monoclinic CdPbAsP [Cc]
functional: PET-OMat-S (machine-learned potential)
volume per atom: 29.5 Å³ per atom

orthorhombic K₂CuVSe₄ [Fddd]
functional: PBEsol
volume per atom: 26.4 Å³ per atom
measured: volume = 27.39 Å³/atom (293 K, diffraction)

tetragonal PtAl₄Ga [P4/mmm]
functional: r2SCAN
volume per atom: 17.6 Å³ per atom

tetragonal Ti₃Co₂ [P4/mmm]
functional: PBEsol
volume per atom: 13.4 Å³ per atom

orthorhombic Pd₄Cu₅ [Immm]
functional: PBEsol
volume per atom: 12.9 Å³ per atom

Mg2SiO4 [Fddd]
functional: r2SCAN
volume per atom: 10.4 Å³ per atom
measured: Mg2SiO4 (Pnma): volume = 10.31 Å³/atom (77 K, diffraction)

CoNi2CuPt [C2]
functional: r2SCAN
volume per atom: 11.9 Å³ per atom

monoclinic KRhSeS [C2/m]
functional: HSE06
volume per atom: 21.5 Å³ per atom

orthorhombic RuNi₅ [Pmmn]
functional: PET-OMat-S (machine-learned potential)
volume per atom: 11.3 Å³ per atom

monoclinic Sn₄GeSe₁₀ [C2/m]
functional: r²SCAN+D3(BJ)-ATM
volume per atom: 25.9 Å³ per atom

orthorhombic Ni₂Si (dinickel silicide) [Pmmn]
functional: MACE-MPA-0 (machine-learned potential)
volume per atom: 11.1 Å³ per atom
measured: Ni2Si (P63/mmc): volume = 10.22 Å³/atom (diffraction)

hexagonal HfTiTe₂ [P6̄2m]
functional: PET-OMat-S (machine-learned potential)
volume per atom: 22.6 Å³ per atom

monoclinic In₆Bi₂SbSe₃ [C2/m]
functional: BEEF-vdW
volume per atom: 29.5 Å³ per atom

monoclinic Fe₂CuCo₂Pt₄ [C2/m]
functional: r2SCAN
volume per atom: 13.4 Å³ per atom

TiNiSi-type MnCoGe
functional: PET-OMat-S (machine-learned potential)
volume per atom: 12.9 Å³ per atom

rhombohedral Rh₃Sn₄ [R3̄m]
functional: SevenNet-l3i5 (machine-learned potential)
volume per atom: 20.6 Å³ per atom